DFT results

Calculations on Sn3InAu [Cc] with r²SCAN yield an energy of formation of -0.03 eV/atom. Calculations on monoclinic sodium hydroxide [P21/m] ((001) in-plane biaxial strain of +2%) with r²SCAN yield a volume of 10.8 Å³/atom. When unstrained NaOH (P21/m) is measured, the volume is 10.98 Å³/atom (diffraction). With GGA-PBEsol, we obtain for NiPtGeSi [Pmn21] ((001) in-plane biaxial strain of -1.2%) a longest distance from Ni to its first shell of neighbours of 2.967 Å and a strain normal to the (001) plane of 1.336 %. With HSE, we obtain for BaPbRu2O6 [P42/mcm] a largest spin moment on one atom of 1.359 μB. With r²SCAN, we obtain for SnGe7SSe7 [Pm] (remark: doubtful) a mean electron mass of 0.29 m_e. With DFT-LDA, we obtain for HfSSe [P3m1] a lowest optical phonon at the zone centre (negative if imaginary) of 108.3 cm⁻¹. Calculations on CdPbS2 [P4/mmm] with GGA-PBE yield a density of states within about 0.2 eV of the Fermi level of 0.134 states/eV per atom, a shear modulus (Hill average) of 29.58 GPa, a Young's modulus (Hill average) of 75.80 GPa, an elastic constant C11 of 95.52 GPa, an elastic constant C12 of 50.63 GPa and an elastic constant C13 of 27.08 GPa. Calculations on Ir2Ni6GeSi7 [Pm] (+1% biaxial strain in the (001) plane) with GGA-PBEsol yield a volume of 12.8 Å³/atom. With GGA-PBEsol, we obtain for Ti [Im-3m] a volume of 16.6 Å³/atom. In the lab, Ti (Im-3m) shows a volume of 17.68 Å³/atom (298 K, diffraction). With revPBE, we obtain for AuPd [R-3m] a density of states within about 0.2 eV of the Fermi level of 0.626 states/eV per atom and a mean Fermi velocity of 5.093 10⁵ m/s. With PET-MAD-S 1.6 (machine-learned potential), we obtain for an atomically thin sheet of Sb2Br2ClI3 an energy of formation of -0.69 eV/atom. Calculations on SnCu2V [Ama2] with GGA-PBE yield a calculated band gap of 0.00 eV. Calculations on Nb3ZrSi2Ge2 [Pmm2] ((001) in-plane biaxial strain of +1.6%) with GGA-PBEsol (remark: doubtful) yield an energy relative to the unstrained cell of 8.602 meV/atom. With GGA-PBEsol, we obtain for Zr2ScKO6 [Amm2] a volume of 14.0 Å³/atom. Calculations on WZrN2 [P-3m1] with GGA-PBE yield a density of states within about 0.2 eV of the Fermi level of 0.284 states/eV per atom and a mean Fermi velocity of 3.946 10⁵ m/s. With GGA-PBEsol, we obtain for Nb3W [P4/mmm] (using the WMo3 cell parameters) an elastic Debye temperature of 307.8 K.